Simulation summary

Q: What does MACE-MPA-0 (machine-learned potential) give for Ag₄In (R3̄m, no. 166)?
A: The Hill shear modulus is 15.52 GPa, the E_Hill is 43.23 GPa, the second-order elastic constant C11 is 89.43 GPa, the second-order elastic constant C12 is 62.74 GPa, the second-order elastic constant C13 is 49.53 GPa and the second-order elastic constant C33 is 102.3 GPa.

Task: estimate the DFT (PBEsol) result for TaGeNi₁₂Ga₂ (I4/mmm, no. 139) ((001) plane strained biaxially by -3%).
Answer: average DOS within approximately ±0.4 eV of the Fermi level 0.756 states/eV per atom, E_strain 16.81 meV atom⁻¹ and average in-plane normal stress (+ tensile, − compressive) -8.768 GPa

Task: estimate the r2SCAN meta-GGA result for Hg₃S₂Se (P4̄m2, no. 115).
Answer: crystal density 7.553 g/cm^3, avg. NN distance r_NN 2.600 Å, a 4.263 Å, c-axis lattice parameter 18.02 Å and ⟨d⟩ from the Hg site to its 4 NNs 2.608 Å

Q: What does HSE06 hybrid DFT give for Cr₂VNb₂N₅ (P1̄, no. 2) (P1̄ atomic arrangement) (remark: doubtful: it includes the strain energy of another functional's geometry)?
A: The formation energy from the elements is -0.98 eV per atom.

Q: What does GW (G0W0@r²SCAN) give for HfGeN2O (Cc)?
A: The theoretical minimum direct band gap is 4.911 eV.

Task: estimate the r²SCAN+rVV10 result for TaPd₂Al (P6₃/mmc, no. 194).
Answer: average DOS within approximately ±0.2 eV of the Fermi level 0.590 states/eV per atom

Task: estimate the WC result for LuSbO₃ (R3m, no. 160).
Answer: theoretical band gap 3.51 eV

Q: What does DFT-LDA give for SiW₂AlC₂ (P6₃/mmc, no. 194) (remark: doubtful: it includes the strain energy of another functional's geometry)?
A: The formation energy from the elements is 0.13 eV per atom.

Task: estimate the LDA+U result for ordered Mg₀.₅Zn₀.₅O (P3m1, no. 156).
Answer: electron effective mass m* 0.28 mₑ

Q: What does B3PW91 give for Ba₂HfO₄ (I4/mmm, no. 139)?
A: The theoretical band gap is 5.23 eV.

Task: estimate the DFT (PBEsol) result for Ba2Ag2Zn4GaPb (C2) (-1.6% uniaxial strain along [010]).
Answer: average DOS within approximately ±0.2 eV of the Fermi level 0.459 states/eV per atom, E_strain 0.773 meV atom⁻¹ and uniaxial stress (tension positive) -0.735 GPa

Q: What does HSE06 hybrid DFT give for SrMgZnF₆ (P312, no. 149) ((0001) plane strained biaxially by +1%)?
A: The lattice strain Δd/d_0 of the (0001) planes is -1.232 %.

Q: What does r2SCAN meta-GGA give for Cd₅Al₂ (C2/c, no. 15) (remark: doubtful)?
A: The average DOS within approximately ±0.4 eV of the Fermi level is 0.339 states/eV per atom.

Task: estimate the HSE06 hybrid DFT result for ordered Hg₀.₇₅Zn₀.₂₅S (Amm2, no. 38) (Ima2 atomic arrangement).
Answer: atomic volume 24.4 A^3/atom

Task: estimate the r2SCAN meta-GGA result for MgCu2O3 (Pmmn) (+1% uniaxial strain along [100]).
Answer: theoretical band gap 0.00 eV
In experiments on unstrained MgCu2O3 (Pmmn), the band gap is 1.0 eV.

Q: What does r²SCAN+D3(BJ) give for C₂₂F₁₄ (P2₁/c, no. 14) ((010) plane strained biaxially by -1%)?
A: The electron effective mass m* is 2.27 mₑ.

Task: estimate the r2SCAN meta-GGA result for Ni₂AgSn₆ (C2/m, no. 12).
Answer: ⟨d⟩ from the Ni site to its 9 NNs 2.754 Å

Task: estimate the r²SCAN+rVV10 result for ReSTe (P6̄m2, no. 187).
Answer: atomic volume 21.4 A^3/atom
Experiment gives ReSTe (F-43m) a volume of 21.19 Å³/atom (diffraction).

Task: estimate the DFT (PBEsol) result for B20 MnSi.
Answer: atomic volume 11.3 A^3/atom
As measured, it has a volume of 11.84 Å³/atom (diffraction).

Q: What does r2SCAN meta-GGA give for ScHfCoNi (F-43m)?
A: The average DOS within approximately ±0.2 eV of the Fermi level is 0.798 states/eV per atom and the average electron speed at the Fermi level is 4.237 10⁵ m/s.

Q: What does HSE06 hybrid DFT give for TaMo₂Si₃C₆ (P3m1, no. 156) (remark: doubtful: it includes the strain energy of another functional's geometry)?
A: The formation energy from the elements is 0.10 eV per atom.

Task: estimate the MACE-MPA-0 (machine-learned potential) result for Hf₂TaMn₃ (R3̄m, no. 166).
Answer: Hill shear modulus 67.01 GPa, E_Hill 180.4 GPa, second-order elastic constant C11 293.6 GPa, second-order elastic constant C12 124.9 GPa, second-order elastic constant C13 146.7 GPa and second-order elastic constant C33 346.4 GPa

Task: estimate the PET-OMat-S+D3(BJ) (machine-learned potential) result for K₂LiAg₃V₂O₈ (P4̄, no. 81) ((001) plane strained biaxially by +1%).
Answer: E_strain 0.475 meV atom⁻¹ and average in-plane normal stress (+ tensile, − compressive) 0.579 GPa

Task: estimate the DFT (PBEsol) result for FeCo₅Li₂ (I4/mmm, no. 139).
Answer: formation energy from the elements 0.22 eV per atom

Q: What does DFT (PBEsol) give for MnCoPd₂Ni₂ (P2/m, no. 10)?
A: The lowest ω_opt(Γ) (< 0 if imaginary) is 68.01 cm⁻¹.

Task: estimate the HISS result for MnCoZn₂ (I4/mmm, no. 139) (at 3 gigapascals).
Answer: theoretical band gap 0.00 eV

Task: estimate the PBEsol+U result for CuScSe₂ (P3m1, no. 156).
Answer: directional harmonic mean hole mass ⟨1/m_h*⟩⁻¹ 0.292 mₑ

Q: What does MACE-MPA-0 (machine-learned potential) give for Nb₂Ru₃Mo₄ (P3̄m1, no. 164) (remark: without LO-TO splitting)?
A: The highest optical phonon frequency at Γ is 201 cm⁻¹.

Task: estimate the r2SCAN meta-GGA result for Mn₃NP (Cmcm, no. 63) (spin-restricted).
Answer: a 2.939 Å, c-axis lattice parameter 6.870 Å, crystal density 7.111 g/cm^3 and avg. NN distance r_NN 1.961 Å

Task: estimate the PET-OMat-S (machine-learned potential) result for W3Ru2Ni (P4/mmm).
Answer: lowest ω_opt(Γ) (< 0 if imaginary) 78.01 cm⁻¹

Q: What does AM05 give for Ca4Bi2O (I4/mmm) (+4.5% biaxial strain in the (100) plane, other dimensions held) (remark: doubtful)?
A: The electron effective mass m* is 0.08 mₑ.

Task: estimate the r2SCAN meta-GGA result for Ba₂MnTaO₆ (Fm3̄m, no. 225).
Answer: atomic volume 13.3 A^3/atom